At the DFT (r2SCAN) level, zircon erbium vanadate shows a bulk modulus of 149 GPa. Experimentally, ErVO4 (I41/amd) has a bulk modulus of 134 GPa (single crystal, single-crystal XRD in helium). According to DFT (r2SCAN), bcc elemental potassium has a bulk modulus of 3 GPa. Measurements on it find a bulk modulus of 3.18 GPa (bcc). At the vdW-DF2 level, YbTe (ytterbium(II) telluride) (Fm-3m, no. 225) shows a bulk modulus of 35 GPa. Measurements on YbTe (Fm-3m) find a bulk modulus of 46 GPa (298 K). At the hybrid DFT (HSE06) level, half-Heusler titanium nickel stannide (F-43m, no. 216) shows a bulk modulus of 141 GPa. Experiment gives it a bulk modulus of 124.9 GPa. According to vdW-DF2, AlO(OH) (aluminum oxide hydroxide) (Pmn2_1, no. 31) has a bulk modulus of 112 GPa. Experiment gives it a bulk modulus of 152 GPa (powder, static compression). At the BEEF-vdW level, PtAs2 (Pa-3) shows a bulk modulus of 120 GPa. Experiment gives it a bulk modulus of 224 GPa (cubic pyrite, powder, synchrotron X-ray diffraction in diamond anvil cell). At the BEEF-vdW, Reuss's bound, as under hydrostatic pressure level, InVO4 (Cmcm) shows a bulk modulus of 73 GPa. As measured, it has a bulk modulus of 69 GPa (powder, synchrotron X-ray diffraction in a diamond-anvil cell). At the PBEsol, under hydrostatic pressure level, TbPO4 (I41/amd) shows a bulk modulus of 146 GPa.